TiSOCl6 (space group P-1, triclinic), pressurized to 3 GPa by rev-vdW-DF2 => volume per atom 20.8 A^3/atom
K4NiPtSe4 (space group Cm) by SevenNet-l3i5 (machine-learned potential) => compression modulus 28 GPa
CsCdAlP2 (space group C2/m) by PET-MAD-S 1.6 (machine-learned potential) (remark: without LO-TO splitting) => highest phonon wavenumber at q = 0 (without LO–TO splitting) 417 cm^-1
GeSi7 (space group Cm, monoclinic), ε_biax = -0.8% in the (010) plane by DFT-r2SCAN => harmonic average of the effective mass of holes over crystal directions 0.213 m₀, strain energy 1.840 meV/atom, average in-plane stress (tensile positive) -1.777 GPa
alpha-BaCu2Se2, ε_biax = -1.2% in the (001) plane by MACE-MPA-0 (machine-learned potential) => volume per atom 22.1 A^3/atom [measured: unstrained BaCu2Se2 (Pnma): volume 21.75 Å³/atom (diffraction)]
IrBiO4 (space group C2/c, monoclinic) by MACE-MPA-0 (machine-learned potential) => volume per atom 12.9 A^3/atom
C8H10N2O6 (space group P1), -1.2% uniaxial strain along [100] by rVV10 => strain energy -0.053 meV/atom, axial stress under uniaxial loading (tensile positive) -0.222 GPa
NaLu2NbO6 (space group R3, rhombohedral), R3-ordered, unlike-pair fraction 75% by MACE-MPA-0 (machine-learned potential) => relative energy vs. the R3 ordering with 100% heteroatomic pairs -3.373 meV/atom
SnBi2ZrO6 (space group R3, rhombohedral) by DFT-PBEsol => formation energy per atom -1.85 eV per atom
MoNiCu5 (space group Cm) by PET-OMat-S (machine-learned potential) => softest optical mode frequency at q = 0 (negative if unstable) 93.10 cm^-1
ScVTa2O8 (space group P2), -1.5% biaxial strain in the (001) plane by DFT-PBEsol => mean density of states in a window of roughly ±0.4 eV centred on E_F 0.300 states/eV per atom, spin polarization around the Fermi energy 99.93 %, highest spin moment of any atom 1.730 Bohr magnetons, strain energy 5.707 meV/atom, average in-plane stress (tensile positive) -5.219 GPa
NbCo2B4 (space group Immm, orthorhombic) by DFT-r2SCAN => volume per atom 8.4 A^3/atom